First-principles data

mBJ predicts that SnGeS2Se2 (P222) has a reciprocal of the direction-averaged inverse hole effective mass of 2.972 mₑ.
BEEF-vdW predicts that Y on the Sr site ($\mathrm{Y_{Sr}}$) in tetragonal CuSrO$_2$ (site fraction 1/8) has an average DOS within approximately ±0.4 eV of the Fermi level of 0.175 states/eV per atom.
HISS+SOC predicts that the (010) face of SnAu$_2$In$_2$ (P2$_1$/m, No. 11) (7.1 Å thick film) has a computed band gap of 0.00 eV.
PBEsol+DMFT gives Ni on the Cu site ($\mathrm{Ni_{Cu}}$) (2-fold site) in CuSbS$_2$ (P$\bar{1}$, No. 2) (site fraction 1/8) a largest local d moment surviving at long times in the paramagnet of 0.745 Bohr magnetons and a largest unscreened (instantaneous) d-shell local moment of 0.997 Bohr magnetons.
r²SCAN predicts that the (010) face of NiTa$_2$Ge (P2$_1$/m, No. 11) (3.6 Å thick film) has an average distance from each atom to its closest neighbor of 2.447 Å, a slab thickness between the outermost nuclei of 2.336 Å and a minimum nearest-neighbour distance of 2.301 Å.
PBEsol gives the (11-20) surface of Ca3SeC3 (P-6m2) (8.1 Å film) an ionisation energy of 3.22 eV.
SOGGA gives Fe2CoPt3Ni2 (Pmmm) an average DOS within approximately ±0.4 eV of the Fermi level of 0.822 states/eV per atom, an electron spin polarization in an energy window around E$_F$ of -41.13 % and a max. atomic spin moment m$_s$ of 3.040 Bohr magnetons.
PBEsol predicts that Ge on the C site ($\mathrm{Ge_{C}}$) (5-fold site) in rhombohedral Al$_4$C$_3$ (site fraction 1/27) has an energy of substitution of 4.01 eV.
r2SCAN+D3(BJ) gives ordered Ga$_2$S$_2$Te$_{0.5}$Se$_{0.5}$ (Imm2, No. 44) (remark: doubtful: it includes the strain energy of another functional's geometry) an excess enthalpy over a mechanical mixture of I41md Ga$_2$S$_2$Te and I41md Ga$_2$S$_2$Se of 1.466 meV per atom.
GFN1-xTB (tight binding) gives PbSiGe$_{16}$C$_2$ (Pm, No. 6) an average DOS within approximately ±0.4 eV of the Fermi level of 0.284 states/eV per atom and an excess enthalpy over a mechanical mixture of R3m SiGe$_8$C and R3m PbGe$_8$C of -18.61 meV per atom.
SevenNet-0 (machine-learned potential) gives a neutral Hg antisite on the Cd site ($\mathrm{Hg_{Cd}}$) (site 1 of 4) in HgCd$_4$MgS$_6$ (Cm, No. 8) (36-atom cell, chemical potentials of the pure elements) a defect formation enthalpy ΔH$_f$ of 1.08 eV.
HSEsol gives the (11$\bar{2}$0) face of Pt$_2$CoRh (R$\bar{3}$m, No. 166) (8.1 Å thick film) a net magnetization of 1.16 μB per atom.
HSE12 gives the (10$\bar{1}$0) face of WV$_2$ (P6$_3$/mmc, No. 194) (4.2 Å thick film) (remark: doubtful: it includes the strain energy of another functional's geometry) a surface energy σ of 3.53 J/m2.
r²SCAN gives NaNpCO5 (Pmn21) a volume of 14.2 Å³ per atom. As measured, NaNpCO5 (Pmn21) has a volume of 14.16 Å³/atom (diffraction).
r²SCAN predicts that Cd on the Zn site ($\mathrm{Cd_{Zn}}$) in Zn$_2$AgY$_5$ (Fmmm, No. 69) (site fraction 1/8) has a unit-cell edge length a of 10.46 Å, a cell length b of 10.48 Å, a unit cell dimension c of 15.35 Å, a mean shortest interatomic distance from the doping site of 2.647 Å and a volume change per atom of 1.016 %.
r2SCAN+D3(BJ) gives an ultrathin sheet of Al$_2$Mg$_2$S$_2$Se$_3$ (P$\bar{3}$m1, No. 164) (1-layer-thick film) a cleavage energy E$_{cl}$ of 0.26 J/m2.
HSE06 gives the (11$\bar{2}$0) face of BiLa$_2$Te (R$\bar{3}$m, No. 166) (4.6 Å thick film) an average DOS within approximately ±0.2 eV of the Fermi level of 0.619 states/eV per atom.
r²SCAN predicts that the (100) face of W$_2$VGeSi$_5$ (Fmm2, No. 42) (4.5 Å thick film) has an electron work function of 4.45 eV.
r2SCAN+SOC gives tI32-BaGe$_3$ an average DOS within approximately ±0.4 eV of the Fermi level of 0.378 states/eV per atom.
r²SCAN predicts that the neutral Nb vacancy ($\mathrm{V_{Nb}}$) (next to 3 S and 3 Se) in ordered NbSnS$_{3.5}$Se$_{0.5}$ (P3m1, No. 156) (36-atom cell, chemical potentials of the pure elements) (remark: doubtful: it includes the strain energy of another functional's geometry) has a defect formation enthalpy ΔH$_f$ of 4.34 eV.
PBEsol gives the (10$\bar{1}$0) face of Cu$_2$CaGe (P6$_3$/mmc, No. 194) (10.7 Å thick film) an electron work function of 3.34 eV.
PBEsol gives Li3NbO4 (I4/mmm) a volume of 8.9 Å³ per atom. When Li3NbO4 (C2/m) is measured, the volume is 9.48 Å³/atom (300 K, diffraction).
LDA gives Sn on the Ge site ($\mathrm{Sn_{Ge}}$) in B20 RuGe (site fraction 1/16) a computed E$_{gap}$ (HOMO-LUMO) of 0.080 eV.
r²SCAN predicts that AgF$_2$ (Pbcn, No. 60) has an enthalpy of formation of -1.25 eV/atom. As measured, AgF2 (Pbca) has a formation enthalpy of -1.22 eV/atom (298.15 K).